Calculated properties

When Ag2 Al2 Co1 (R3m) (in the ferromagnetic phase) is calculated with GGA-PBEsol, the volume is 14.7 A^3/atom. When SrMgNi4Sn2 (R-3m) is calculated with SevenNet-l3i5 (machine-learned potential), the softest optical mode frequency at q = 0 (negative if unstable) is 55.28 cm⁻¹. When Co1 Cr1 Te1 (Cmcm) (at 4 GPa) is calculated with r²SCAN+D3(BJ), the bulk modulus K is 87 GPa. We ran TASK on 4H-SnS2 (at 2 GPa) and found that its calculated electronic band gap is 1.79 eV. Experiment gives SnS2 (4-layer polytype, P63mc) at ambient pressure a band gap of 2.22 eV (optical absorption). When Au1 Ba1 P1 (P-6m2) (+1.5% uniaxial deformation along [0001]) is calculated with r²SCAN, the mean density of states in a window of roughly ±0.2 eV centred on EF is 0.114 states/eV per atom, the E_strain is 1.314 meV/atom and the applied uniaxial stress (σ > 0 for tension) is 1.219 GPa. We ran HSE on Pt1 S4 Sn1 (P2/m) and found that its calculated direct band gap is 2.194 eV and its harmonic mean of the directional hole effective masses is 0.690 m₀. We ran HSE06@PBE on Al1 In1 N2 (P3m1) and found that its calculated electronic band gap is 2.05 eV. Measurements on Al0.5In0.5N (alloy, wurtzite, P63mc) find an optical gap of 2.56 eV (film, sputtered on sapphire, degenerate n-type 10^20-10^21 cm-3, Burstein-Moss shifted). When C4HN5 (P2_1/c) (+0.5% uniaxial deformation along [100]) is calculated with r²SCAN+D3(BJ), the calculated direct band gap is 4.237 eV. We ran optPBE-vdW on Sb4 Te3 (R-3m) and found that its volume is 33.9 A^3/atom. When it is measured, the volume is 31.50 Å³/atom (293 K, diffraction). We ran MACE-MPA-0 (machine-learned potential) on MnFe4PdPt2 (Pmmm) and found that its volume is 13.7 A^3/atom. When Ag5 Pt5 Sn2 (Pmmm) is calculated with HSE (remark: doubtful: it includes the strain energy of another functional's geometry), the ΔHf is -0.18 eV atom⁻¹. We ran PET-OMAD-S (machine-learned potential) on Pt2CuZn (I4/mmm) and found that its ΔHf is -0.37 eV atom⁻¹. We ran GGA-PBEsol on Bi3 S2 Se2 (C2/m) and found that its volume is 29.3 A^3/atom. When F6 Pd1 Sr1 (R-3m) is calculated with PET-MAD-S 1.6 (machine-learned potential), the volume is 13.1 A^3/atom. When Al1 Ga3 In4 Sb8 (P-4m2) is calculated with PET-OMat-S (machine-learned potential), the elastic stiffness constant C44 is 28.64 GPa, the Poisson's ratio (Hill) is 0.273, the Vickers hardness predicted by an empirical model is 3.228 GPa, the aggregate compressional wave velocity VP is 3.622 km/s, the transverse sound velocity vt of the polycrystalline aggregate is 2.025 km/s and the elastic Debye temperature θD is 208.7 K. We ran HSE on Ba2 Ga4 Hg3 Pd1 (P-4m2) and found that its mean density of states in a window of roughly ±0.2 eV centred on EF is 0.352 states/eV per atom. We ran GGA-PBEsol on Al1 In2 N2 P1 (P3m1) (sheared by +2.25% between the [11-20] and [1-100] axes) and found that its mean density of states in a window of roughly ±0.2 eV centred on EF is 0.124 states/eV per atom, its E_strain is 1.133 meV/atom and its τ_shear is 0.950 GPa. We ran GGA-PBEsol on Sn1 U1 (R-3m) and found that its mean density of states in a window of roughly ±0.2 eV centred on EF is 2.190 states/eV per atom, its mean Fermi speed is 2.371 10⁵ m/s, its spin polarisation near the Fermi level is 56.33 % and its max. atomic spin moment ms is 1.742 Bohr magnetons. When Al4 As1 N1 P2 (Pmm2) is calculated with r²SCAN, the volume is 17.9 A^3/atom. When Ag1 Ni8 (I4/mmm) is calculated with r²SCAN, the mean density of states in a window of roughly ±0.2 eV centred on EF is 1.310 states/eV per atom, the spin polarisation near the Fermi level is -78.28 % and the max. atomic spin moment ms is 0.738 Bohr magnetons. We ran GGA-PBEsol on La4IrO7 (C2/m) and found that its volume is 15.1 A^3/atom. We ran r²SCAN on Zr2PdMn3Al2 (P3m1) (+1.6% biaxial strain in the (10-10) plane) and found that its mean density of states in a window of roughly ±0.2 eV centred on EF is 0.439 states/eV per atom, its spin polarisation near the Fermi level is -30.19 % and its max. atomic spin moment ms is 3.948 Bohr magnetons. We ran LAK on Cs1 O4 Rb2 Rh1 (I-4m2) and found that its magnetic moment is 0.25 μB per atom. When C6H16I2N2Pd (C2/c) (at 3 GPa) is calculated with LDA, the calculated direct band gap is 1.603 eV.